tetragonal O3PbTi (-3.6% biaxial strain in the (110) plane) was studied in PET-MAD-S 1.6 (machine-learned potential) (remark: doubtful: it relaxed to a cell whose proportions differ from the given one's by over 8%), where its elastic strain energy equals 20.73 meV/atom and its average in-plane normal stress (+ tensile, − compressive) equals -7.508 GPa. C5Nb2Si3 (R3m, no. 160) (-1% uniaxial strain along [0001]) was studied in revTPSS, where its near-Fermi-level density of states (DOS, window half-width ≈ 0.2 eV) equals 0.335 states/eV per atom. Within PBE, AgBiO2 (C2/c, no. 15) is found to have a calculated smallest valence-to-conduction band gap at the same k-point of 1.634 eV. Within vdW-DF-C09, BiMnTe3 (C2/m, no. 12) is found to have a total magnetic moment per atom of 0.00 μ_B/atom. Within MACE-MPA-0 (machine-learned potential), a 2D slab of ordered AlSe0.5S0.5 (-1.5% biaxial strain in its plane) is found to have an elastic strain energy of 4.686 meV/atom and an average in-plane stress (tensile positive) of -1.804 N/m. Within r²SCAN, Ba2ZrTiO6 (Pmm2) (+0.75% uniaxial strain along [001]) is found to have a calculated E_g of 2.82 eV. As measured, unstrained Ba2ZrTiO6 (alloy, Pm-3m) has a band gap of 3.3 eV (diffuse reflectance). Ge5Si9 (R3m, no. 160) (-3% biaxial strain in the (10-10) plane) was studied in Tersoff (force field), where its atomic volume equals 20.0 Å3/atom. S4WZr (I-4, no. 82) was studied in MACE-MPA-0 (machine-learned potential), where its bulk modulus K equals 21 GPa. Within PBE, GeO6Si2 (C222, no. 21) (+1% uniaxial strain along [010]) is found to have a lattice parameter a of 5.192 Å, a unit cell dimension b of 9.233 Å, a c of 5.693 Å, a mass per unit volume of 2.736 g/cm3, an average nearest-neighbour interatomic distance of 1.648 Å and a smallest first-neighbour distance of oxygen of 1.630 Å. Within PET-OMat-S+D3(BJ) (machine-learned potential), Cs2SnBrClI4 (I4mm) (+3% biaxial strain in the (001) plane, other dimensions held) is found to have an elastic strain energy of 5.139 meV/atom and an average in-plane normal stress (+ tensile, − compressive) of 0.611 GPa. ordered W0.5Mo0.5O3 (P4mm, no. 99) (at 6 GPa) was studied in PET-MAD-S 1.6 (machine-learned potential), where its wavenumber of the lowest-lying optical phonon at the Brillouin zone centre (negative if imaginary) equals -167.5 1/cm. Ge2N4TlY (I-4, no. 82) was studied in MACE-MPA-0 (machine-learned potential), where its heat of formation equals -0.27 eV/atom.